Calculated properties

crystal  symmetry  system  functional  remark  result  expt.
antiferroelectric KCN  -  -  optB86b-vdW  -  E_form -0.36 eV/atom  KCN (Fm-3m): formation enthalpy = -28.1 kcal/mol (298 K)
Ba2TbNbO6  I4/m  -  hybrid DFT (HSE06)  4f levels left out  calculated band gap 4.65 eV  -
dimorphite (As4S3)  Pnma  -  MS2  -  K0 5 GPa  bulk modulus = 17 GPa (β, 298 K, isothermal)
NbFeSb half-Heusler  -  -  vdW-DF-cx  -  spin magnetic moment μS on the niobium atom 0.00 Bohr magnetons; spin magnetic moment μS on the iron atom 0.00 Bohr magnetons  -
tetragonal CsInCl3  I4/m  -  LAK  -  E_form -1.88 eV/atom  -
monoclinic AlI3  P21/c  -  HSEsol  -  calculated band gap 4.13 eV  -
monoclinic KAsSe2  Cc  on the r2SCAN+rVV10 structure  LC-ωPBE  -  calculated smallest direct gap 6.91 eV  -
orthorhombic Rb(H2SeO3)(HSeO3)  P212121  -  HSEsol  -  V/N 13.6 Å³/atom  volume = 13.74 Å³/atom (diffraction)
tetragonal γ-LiAlO2  -  -  r²SCAN0  -  calculated band gap 7.83 eV  -
α-MgH2  -  -  vdW-DF-cx  -  V/N 10.2 Å³/atom  volume = 10.27 Å³/atom (diffraction)
pyrophanite (MnTiO3)  R-3  -  r²SCAN+D4  the highest polar mode's  TO(Γ) frequency 671 cm-1  -
NH4Cl phase III  -  -  DFT-PBEsol  -  polycrystalline shear modulus G 14.9 GPa; isotropic Young's modulus 37.8 GPa; Poisson's ratio of a randomly oriented polycrystal 0.273; elastic constant C11 48.4 GPa; elastic constant C12 17.5 GPa; elastic constant C13 17.5 GPa  -
monoclinic Ga2Se3  -  -  HSE06+D3  -  calculated smallest direct gap 2.19 eV  band gap = 1.98 eV (β, 300 K, electrical)
ε-FeSi  P213  -  DFT (r2SCAN)  -  spin magnetic moment μS on the iron atom 1.50 Bohr magnetons  -
rhombohedral Ag5IO6  R-3c  -  DFT-PBEsol  -  lattice parameter a 5.833 Å; unit-cell parameter c 32.597 Å  a = 5.937, c = 32.147 Å (diffraction)
hexagonal UB2  P6/mmm  -  PET-OMat (a learned potential that was trained on PBE), at its own relaxed structure and not DFT's  -  V/N 11.0 Å³/atom  volume = 11.28 Å³/atom (diffraction)
orthorhombic Re2O7  P212121  -  DFT (r2SCAN)  -  lattice parameter a 5.476 Å; unit-cell edge length b 12.582 Å; unit-cell parameter c 15.364 Å  a = 5.448, b = 12.508, c = 15.196 Å (diffraction, on the paper's own axes)
FeB-type HfSi  Pnma  -  r²SCAN-L  -  V/N 17.0 Å³/atom  volume = 16.97 Å³/atom (diffraction)
Pd  -  -  vdW-DF2  -  K0 118 GPa  bulk modulus = 189 GPa (fcc)
C15 CaAl2  -  -  PET-OMATPES (a learned potential that was trained on r²SCAN), at its own relaxed structure and not DFT's  -  E_form -0.35 eV/atom  formation enthalpy = -100 kJ/mol, or -0.346 eV/atom
h-TbInO3  -  on the r2SCAN structure  PBE0  4f levels left out  calculated band gap 4.24 eV  -
beta′-MgAg  -  -  LAK  -  lattice parameter a 3.371 Å  a = 3.287 Å (CsCl type (B2))
perovskite RbCoF3  -  on the r2SCAN+U structure  r²SCAN+U with independent particles and HSE06's gap, at long wavelengths  -  index of refraction 1.54; birefringence Δn 0.00117  refractive index = 1.511 (at 589 nm)
Cs2AgInCl6 double perovskite  Fm-3m  -  r²SCANh  -  calculated band gap 2.42 eV  -
orthorhombic Ag2Nb(S2)(P2S6)  Pnma  -  revPBE  -  E_form -0.34 eV/atom  -
orthorhombic Na2W2O7  Cmce  -  PBE0  -  clamped-ion dielectric permittivity ε(∞) 2.91  -
defect chalcopyrite ZnGa2Se4  -  -  LAK  -  calculated band gap 2.24 eV  band gap = 2.2 eV (defect chalcopyrite, 298 K, approximate)
TmPO4  I41/amd  -  B3LYP  -  polycrystalline shear modulus G 72.5 GPa; isotropic Young's modulus 187 GPa; Poisson's ratio of a randomly oriented polycrystal 0.292; elastic constant C11 275 GPa; elastic constant C12 29.2 GPa; elastic constant C13 101 GPa  Young's modulus = 162 GPa (polycrystal, 98% dense), Poisson's ratio = 0.303 (polycrystal, 98% dense)
GaAs  -  -  r²SCAN0  without LO-TO splitting  highest-frequency Γ mode without LO–TO splitting 275 cm-1  highest zone-centre phonon = 269 cm⁻¹ (far-infrared ellipsometry)
orthorhombic Li2SiO3  Cmc21  on the r2SCAN structure  r²SCANh  -  calculated band gap 6.97 eV  -
zircon-type YCrO4  -  -  B3LYP  -  calculated smallest direct gap 2.49 eV  -
paraelectric SbSI  -  -  DFT (LDA)  -  E_form -0.35 eV/atom  SbSI (phase not stated): formation enthalpy = -25.4 kcal/mol (vapour pressure measurement)